Computed values

1. Co4SrBaO8 [P-3], uniaxial strain ∥ [0001]: +3%, transverse dimensions constant: DFT-PBEsol computed electronic band gap 0.0 eV
2. Ga2Ti6C [P4/mmm]: BEEF-vdW enthalpy of formation -0.5 eV per atom
3. Hf4ZrMn5 [P4/mmm], spins alternating (110) planes: DFT-PBEsol (remark: doubtful) net magnetization 0.0 μ_B/atom
4. Hf3PdCoSi4 [Cm]: DFT-HSE06 enthalpy of formation -0.7 eV per atom
5. CdSiF6 [R-3]: DFT-PBEsol (remark: doubtful) hole conductivity effective mass (directional harmonic mean) 2.667 m_0
6. CuInSn [C2/m], on the lattice of AuInSn: HISS+SOC computed electronic band gap 0.0 eV
7. Hf3RhFe2Al3 [P-62m]: DFT-PBEsol C33 181.1 GPa, C44 94.72 GPa, Poisson's ratio νH in the Hill approximation 0.343, polycrystalline longitudinal elastic wave velocity vl 4.918 km/s, transverse elastic wave velocity in the polycrystal 2.405 km/s, Debye characteristic temperature from elastic data 322.3 K
8. Sb2S7 [P-1]: rev-vdW-DF2 cell volume per atom 26 Å³ per atom
9. FeMnSi2 [Fm-3m]: DFT-HSE06 near-Fermi-level density of states (DOS, window half-width ≈ 0.2 eV) 0.393 states/eV per atom, average Fermi velocity 5.100 10⁵ m/s
10. TcHgF6 [C2/m], shear strain of +2.25% between the [001] and [010] directions: r2SCAN+D3(BJ) mean distance to the closest neighbouring atom 1.962 angstrom, d_min(F–first shell) 1.855 angstrom, longest F–neighbour distance in the first coordination sphere 1.947 angstrom
11. Al2Fe7 [P-3m1], at 5 GPa: OFR2 near-Fermi-level density of states (DOS, window half-width ≈ 0.2 eV) 0.723 states/eV per atom, spin polarisation near the Fermi level -20.28 %, max. atomic spin moment ms 2.300 Bohr magnetons
12. Hf3ZrO8 [P-4m2], -3% biaxial strain in the (110) plane: DFT-PBEsol lowest optical phonon frequency at Γ (imaginary shown as negative) 59.75 1/cm, average high-frequency dielectric constant 5.329, isotropically averaged refractive index n(λ → ∞) 2.308
13. pyrochlore Mo2Y2O7: PBEsol+DMFT max. long-lived d moment (PM state) 1.683 Bohr magnetons, highest instantaneous on-site magnetic moment of the d electrons 2.150 Bohr magnetons, QP mass enhancement 4.327
14. PtTiSr2O6 [P4/mcc]: DFT-r2SCAN near-Fermi-level density of states (DOS, window half-width ≈ 0.4 eV) 0.251 states/eV per atom, energy relative to the ordered I4/m structure 38.46 meV/atom
15. BiInRb2I6 [R3]: DFT-HSE06 computed electronic band gap 1.7 eV
16. CoHfSi [R-3m]: DFT-r2SCAN near-Fermi-level density of states (DOS, window half-width ≈ 0.2 eV) 0.305 states/eV per atom, Hill shear modulus 63.42 GPa, E_VRH 167.7 GPa, C11 229.0 GPa, C12 145.1 GPa, C13 112.4 GPa
17. Cd2Pb2Se3Te [P3m1]: PET-MAD-S 1.6 (machine-learned potential) (remark: without LO-TO splitting) highest optical phonon frequency at Γ 176 1/cm
18. Mg4HgS5 [I-4]: DFT-HSE06 density ρ 3.274 g/cm3, mean distance to the closest neighbouring atom 2.458 angstrom, unit-cell edge length a 9.022 angstrom, lattice parameter c 5.710 angstrom, average distance from the Mg site to its 4 nearest neighbors 2.449 angstrom
19. AuZrMg [P4/nmm]: PET-OMat-S (machine-learned potential) (remark: without LO-TO splitting) highest optical phonon frequency at Γ 233 1/cm
20. Ga3Ag4MgCa2 [P-4m2]: DFT-PBEsol bulk modulus 59 GPa
21. ScBa3O [Pm-3m]: MACE-MPA-0 (machine-learned potential) enthalpy of formation -0.8 eV per atom
22. ZrBaP2 [P4/nmm]: DFT-HSE06 (remark: doubtful: it includes the strain energy of another functional's geometry) enthalpy of formation -1.3 eV per atom
23. TiW3S8 [P-6m2]: HSE06+D3(BJ) (remark: doubtful: it includes the strain energy of another functional's geometry) enthalpy of formation -1.1 eV per atom
24. PbLa2SrO6 [R-3]: DFT-PBEsol enthalpy of formation -2.6 eV per atom
25. Ga2ZnCu2S5 [Cm], +2.4% biaxial strain in (010), no Poisson relaxation: DFT-PBEsol (remark: doubtful: the gap is so narrow that the bands may be inverted) effective mass of electrons 0.10 m_0
26. TaNbSe5 [C2/m]: SCAN computed electronic band gap 0.0 eV
27. Al3Ga4P6As [R3m], +1% biaxial strain in (10-10), no Poisson relaxation: PET-OMAD-S (machine-learned potential) energy difference ΔE with respect to the unstrained lattice 2.356 meV/atom, mean biaxial stress (tension positive) 1.800 GPa
28. MoW3O12 [I4mm], +1.2% uniaxial strain parallel to [100]: DFT-r2SCAN lattice parameter c 7.916 angstrom, density ρ 6.163 g/cm3, mean distance to the closest neighbouring atom 1.826 angstrom, d_min(Mo–first shell) 1.725 angstrom, longest Mo–neighbour distance in the first coordination sphere 1.916 angstrom, mean transverse normal strain -0.252 %
29. Ti3SSe5 [Cm], on the lattice of Sn3SSe5: HSE06+D3(BJ) computed minimum direct energy gap 0.879 eV
30. BiSbTe3, freestanding sheet, uniaxial strain εxx = +4%, x ∥ shortest lattice vector: DFT-PBEsol effective mass of electrons 0.09 m_0
31. C30H12O4 [P-1], at 6 GPa: HSE06+D3 unit-cell edge length a 8.410 angstrom, b 8.977 angstrom, lattice parameter c 11.13 angstrom, density ρ 1.996 g/cm3, mean distance to the closest neighbouring atom 1.207 angstrom, d_min(H–first shell) 1.072 angstrom [lab value: C30H12O4 (P-1): a = 8.91, b = 9.404, c = 11.968 Å (single crystal, 100 K, synchrotron single-crystal X-ray diffraction, on the paper's own axes)]
32. In2Ga2PSb3 [P3m1], -2.4% biaxial strain in the (0001) plane, other dimensions held: SevenNet-0 (machine-learned potential) energy difference ΔE with respect to the unstrained lattice 9.564 meV/atom, mean biaxial stress (tension positive) -2.208 GPa